Calculated properties

According to LDA, HP3-SiS2 has a density of 2.458 g/cm³, a mean distance to the nearest neighbour of 2.132 Å, a lattice constant a of 5.368 Å, a lattice constant c of 8.648 Å and a mean distance from the Si site to its 4 nearest neighbours of 2.132 Å. As measured, it has a = 5.42, c = 8.718 Å (X-ray diffraction). As measured, SiS2 (orthorhombic, Ibam) has a density of 2.02 g/cm³.